Calculated properties

DFT (PBEsol) gives kesterite Cu2ZnSnSe4 a lattice parameter a of 5.666 Å, a c lattice constant of 11.32 Å, a density of 5.728 g cm⁻³, an average nearest-neighbor distance of 2.423 Å, a shortest Sn–neighbor distance in the first coordination shell of 2.588 Å and a longest Sn bond length in the first coordination shell of 2.588 Å. When it is measured, a = 5.693 Å (neutron powder diffraction) and the density is 5.68 g/cm³ (tetragonal, experimental).